Simulation summary

GGA-PBEsol run on Tl₂HgSe₂ (space group Pbam) finished: average volume per atom = 29.1 Å3/atom
r2SCAN+rVV10 run on PtS₂ (space group Pbca) finished: average volume per atom = 20.0 Å3/atom [observed: PtS2 (P-3m1): volume 18.26 Å³/atom (diffraction)]
GGA-PBEsol run on K₂SbBr₅ (space group C2) finished: average volume per atom = 41.4 Å3/atom
PET-OMat-S (machine-learned potential) run on Ga₂Al₆N₄Sb₃As (space group Cm) finished: average volume per atom = 18.6 Å3/atom
HISS run on Sc2Cu3 (space group I4/mmm) finished: average volume per atom = 16.2 Å3/atom
PET-OMat-S+D3(BJ) (machine-learned potential) run on Cs₂NaLiTeSe (space group I2₁2₁2₁) finished: average volume per atom = 33.7 Å3/atom
PBE0-1/3 run on Ba₆Au₃SbAs₂ (space group Immm) finished: average volume per atom = 32.9 Å3/atom
r²SCAN run on Cd₃Y₃Au₂Ag (space group P6̄2m) finished: average volume per atom = 22.6 Å3/atom
HSE06+D3 run on SnAsS (space group P-1) finished: average volume per atom = 28.1 Å3/atom
r2SCAN+rVV10 run on V₅Cr (space group Cmmm) finished: average volume per atom = 12.8 Å3/atom
r²SCAN run on GeC₃ (space group P4̄m2) finished: average volume per atom = 8.6 Å3/atom
r²SCAN run on Mg₂GeSiN₄ (space group I4̄) finished: average volume per atom = 11.1 Å3/atom
MACE-MPA-0 (machine-learned potential) run on Y2PdGe (space group Amm2) finished: average volume per atom = 23.1 Å3/atom
MACE-MPA-0 (machine-learned potential) run on Sn₂GeSi₃N₈ (space group Cc) finished: average volume per atom = 13.0 Å3/atom
r2SCAN+D3(BJ) run on CsKNaP (space group P-3m1) finished: average volume per atom = 33.6 Å3/atom
GGA-PBEsol run on MnP-type MoAs (space group Pnma) finished: average volume per atom = 15.9 Å3/atom
r2SCAN+D3(BJ) run on InAlGaSe₃ (space group Cm) finished: average volume per atom = 26.4 Å3/atom
PET-OMAD-S (machine-learned potential) run on Ti4BiN2S (space group P-6m2) finished: average volume per atom = 13.4 Å3/atom
MACE-MPA-0 (machine-learned potential) run on Sc2GeO2 (space group I4/mmm) finished: average volume per atom = 16.0 Å3/atom
PET-OMat-S+D3(BJ) (machine-learned potential) run on Rb₂SnBrCl₅ (space group I4mm) finished: average volume per atom = 30.0 Å3/atom
r²SCAN run on Hf₂TaMoNb₂ (space group Imma) finished: average volume per atom = 18.9 Å3/atom
HSE run on Al₈Sb₃P₅ (space group C2) finished: average volume per atom = 24.6 Å3/atom
r²SCAN run on Ca₂CdO₃ (space group P3̄m1) finished: average volume per atom = 13.6 Å3/atom
SevenNet-0 (machine-learned potential) run on Ba3STeSe (space group P2/m) finished: average volume per atom = 38.0 Å3/atom